According to DFT-PBEsol, a (100) film of BaMgIn3 (about 7 Å thick, with Tl for the outermost In) has a mean distance to the nearest neighbour of 3.080 Å, a height between the outermost atoms of 5.798 Å and a distance from a replaced site to the nearest atom of the rest of the film of 2.905 Å.

At the B3LYP level, triclinic Hf3ZrS3Se5 (space group P1) shows a theoretical widest gap near the Fermi level of 1.611 eV and a theoretical gap between filled and empty levels of 1.611 eV.

According to DFT-PBEsol, a neutral P-on-As antisite in Cs2Sr2PAs (space group P4mm) (24-atom cell, from the pure elements) has a formation energy of 0.19 eV.

At the DFT-r2SCAN level, the monoclinic Mn2SbVO6(010) surface (space group P21/c) (film thickness 5.4 Å) (remark: not the ground state) shows a magnetic moment of 1.00 μB/atom.

According to TM, substitutional Sb on the Ge site (Sb_Ge) in cubic Ta6AlGe (space group Pm-3) (1-in-4 replacement) has a density of states within about 0.4 eV of the Fermi level of 1.027 states/eV per atom.

According to DFT-r2SCAN, hexagonal ScPo (space group P63/mmc) has a volume of 28.1 Å³/atom. In experiments on it, the volume is 26.50 Å³/atom (diffraction).

According to DFT-HSE06, a (110) slab of RuPtNi2Al2 (approximately 8 Å thick, with Cu on the outermost Al sites) has a theoretical band gap of 0.00 eV.

At the SG4 level, neutral interstitial Pt (Pt_i) in tetragonal Y2Pt4CuGe3 (space group P-4m2) (calculated in a cell of 30 atoms) shows a density of states within about 0.4 eV of the Fermi level of 0.432 states/eV per atom.

According to DFT-PBEsol, the (010) surface of Cr5MnRh6 (space group Cmmm) (5.6 Å film) (remark: not the ground state; doubtful) has a work function of 4.77 eV.

According to r2SCAN+D3(BJ)-ATM, substitutional I on the S site (I_S) in beta-CuCNS (space group P63mc) (1-in-8 replacement) has a net spin moment of the cell of 1 μB and a largest spin moment on one atom of 0.383 μB.

At the DFT-r2SCAN level, tetragonal KMnCl3 (space group P4/mbm) (remark: not the ground state) shows an elastic constant C44 of 19.38 GPa, a largest spin moment on one atom of 4.554 μB, a Poisson's ratio (Hill average) of 0.287, a longitudinal speed of sound in a polycrystal of 4.804 km/s, a transverse speed of sound in a polycrystal of 2.628 km/s and an elastic Debye temperature of 299.3 K. When KMnCl3 (α, Pnma) is measured, the ordered moment is 4.6 μB (for Mn).

According to PET-MAD-S 1.6+D3(BJ) (machine-learned potential), a sheet of Hf3SnSe8 (space group P2/m) (2 layers) has a cleavage energy of 0.34 J/m2.